Calculated properties

We ran PET-OMat-S+D3(BJ) (machine-learned potential) on Au2N2C2SO (Pm) (remark: without LO-TO splitting) and found that its highest Γ-point phonon frequency is 2235 cm⁻¹.
We ran GGA-PBEsol on aluminum antimonide (F-43m) (-3.6% isotropic strain within the (001) plane) (remark: without LO-TO splitting) and found that its highest Γ-point phonon frequency is 330 cm⁻¹. In the lab, unstrained AlSb (F-43m) shows a highest zone-centre phonon of 319 cm⁻¹ (infrared reststrahlen reflectivity).
When RbNa2As (Fm-3m) is calculated with vdW-DF3-opt1 (remark: without LO-TO splitting), the highest Γ-point phonon frequency is 153 cm⁻¹.
When copper zinc bromide (Cu2ZnBr4) (P-42m) is calculated with GFN1-xTB (tight binding) (remark: without LO-TO splitting), the highest Γ-point phonon frequency is 189 cm⁻¹.
We ran GGA-PBEsol on magnesium zinc oxide (Mg5ZnO6) (Amm2) (remark: without LO-TO splitting) and found that its highest Γ-point phonon frequency is 622 cm⁻¹.
When Ta3ZrW2 (P4/mmm) (+1% uniaxial strain along [001]) is calculated with HSE (remark: without LO-TO splitting), the highest Γ-point phonon frequency is 192 cm⁻¹.
When sodium lead antimonide (NaPbSb) (F-43m) is calculated with GGA-PBEsol (remark: without LO-TO splitting), the highest Γ-point phonon frequency is 139 cm⁻¹.
We ran PET-OMat-S+D3(BJ) (machine-learned potential) on selenium (P3_221) (remark: doubtful: it relaxed to a cell whose proportions differ from the given one's by over 8%; without LO-TO splitting) and found that its highest Γ-point phonon frequency is 267 cm⁻¹. Measurements on Se (trigonal, P3121) find a highest zone-centre phonon of 237 cm⁻¹ (A1 mode, Raman scattering).
When indium telluride (In2Te) (C2/m) (-1.5% isotropic strain within the (001) plane) is calculated with r²SCAN (remark: without LO-TO splitting), the highest Γ-point phonon frequency is 120 cm⁻¹.
When delafossite silver aluminate (R-3m) is calculated with GGA-PBEsol (remark: without LO-TO splitting), the highest Γ-point phonon frequency is 695 cm⁻¹. As measured, AgAlO2 (R-3m) has a highest zone-centre phonon of 711 cm⁻¹ (3-layer polytype, powder, Raman).
We ran PBEsol+D3(BJ) on sodium lanthanum osmium hydride (NaLaOsH6) (F-43m) (remark: without LO-TO splitting) and found that its highest Γ-point phonon frequency is 1923 cm⁻¹.
When BaMg3La2 intermetallic (P4/mmm) (-4.5% uniaxial deformation along [110]) is calculated with PET-OMAD-S (machine-learned potential) (remark: without LO-TO splitting), the highest Γ-point phonon frequency is 197 cm⁻¹.
We ran r²SCAN on Zr3PdAu5Al3 intermetallic (Imm2) (remark: without LO-TO splitting) and found that its highest Γ-point phonon frequency is 245 cm⁻¹.
When MgAuCuSn (F-43m) is calculated with GGA-PBEsol (remark: without LO-TO splitting), the highest Γ-point phonon frequency is 209 cm⁻¹.
When ordered Cd0.25Hg0.25Zn0.5Se (P3m1) (under 2 GPa) is calculated with GGA-PBEsol (remark: without LO-TO splitting), the highest Γ-point phonon frequency is 235 cm⁻¹.
We ran GGA-PBEsol on ordered Ba0.5Sr0.5FeN3 (Fm-3m) (remark: without LO-TO splitting) and found that its highest Γ-point phonon frequency is 673 cm⁻¹.